Calculated properties

According to revPBE, orthorhombic ZnF2 (zinc fluoride) in Pbcn has a ΔEf of -2.2 eV/atom. As measured, ZnF2 (P42/mnm) has a formation enthalpy of -764.4 kJ/mol (298 K, fluorine bomb calorimetry).

According to DFT (PBEsol), cubic NbO6Rb2Sb in Fm-3m has a ΔEf of -2.1 eV/atom.

According to DFT (PBEsol), CoAgCu in Imm2 has a ΔEf of 0.4 eV/atom.

According to PET-OMat-S (machine-learned potential), rhombohedral Al3As2Ga2P3 in R3m has a ΔEf of -0.5 eV/atom.

According to DFT (PBE), hexagonal vanadium tungsten molybdenum telluride V2WMoTe8 in P-6m2 (remark: doubtful: it includes the strain energy of another functional's geometry) has a ΔEf of -0.2 eV/atom.

At the MACE-MPA-0 (machine-learned potential) level, InAl5N5Sb in P3m1 shows a ΔEf of -0.9 eV/atom.

At the DFT (PBEsol) level, rhombohedral C3Si3Sn2Zr2 in R3m (remark: doubtful: it includes the strain energy of another functional's geometry) shows a ΔEf of 0.2 eV/atom.

According to DFT (PBEsol), tetragonal vanadium tantalum carbide VTaC2 in P4/mmm has a ΔEf of -0.6 eV/atom.

At the DFT (PBEsol) level, monoclinic O8Si3Sn in C2 shows a ΔEf of -2.5 eV/atom.

According to DFT (PBEsol), Mn2HgSeTe2 in P3m1 (remark: not the ground state) has a ΔEf of 0.0 eV/atom.

At the rev-vdW-DF2 level, trigonal SSe7W4 in P3m1 shows a ΔEf of -0.6 eV/atom.

According to MACE-MPA-0 (machine-learned potential), SrAg5 in P6/mmm has a ΔEf of -0.2 eV/atom.

According to r2SCAN+SOC, B2 ruthenium aluminide has a ΔEf of -0.7 eV/atom. Experimentally, it has a formation enthalpy of -124.1 kJ/mol, or -0.6431 eV/atom (powder, direct synthesis calorimetry).

At the PET-OMat-S (machine-learned potential) level, rhombohedral Hg4MgSe3Te2 in R3m shows a ΔEf of -0.4 eV/atom.

According to LAK, trigonal NbSbSr2Te6 in P-3m1 (remark: doubtful: it includes the strain energy of another functional's geometry) has a ΔEf of -0.5 eV/atom.

At the DFT (PBE) level, hexagonal barium titanium iridium silicide BaTiIr6Si4 in P6/mmm (remark: doubtful: it includes the strain energy of another functional's geometry) shows a ΔEf of -0.5 eV/atom.